AgSbS₂(100) surface [Pnma], t_film = 15.4 Å by HSE06 -> theoretical energy band gap 1.5 eV [measured: bulk AgSbS2 (miargyrite, monoclinic, Cc): band gap 1.72 eV (powder, diffuse reflectance spectroscopy)]
α-GaF₃(101̄0) surface, t_film = 5.8 Å by HISS -> theoretical energy band gap 7.9 eV [measured: bulk GaF3 (rhombohedral, R-3c): band gap 9.6 eV]
CaNiSb2 [P4/nmm] by HSE06 -> theoretical energy band gap 0.0 eV
Au2AsPO8 [P-4] by PBEsol -> theoretical energy band gap 1.8 eV